First-principles data

| compound | symmetry | case | functional | result | lab value |
|---|---|---|---|---|---|
| P | P2/m, monoclinic | - | BEEF-vdW | bulk modulus K 24 GPa | P (A17 orthorhombic, Cmce): bulk modulus 29.8 GPa (300 K, high-pressure powder XRD in diamond anvil cell) |
| C12H16NiO2S8 | P-1, triclinic | 2 GPa | HSE06+D3(BJ) | average volume per atom 10.6 A^3/atom | C12H16NiO2S8 (P-1) at ambient pressure: volume 12.35 Å³/atom (150 K, diffraction) |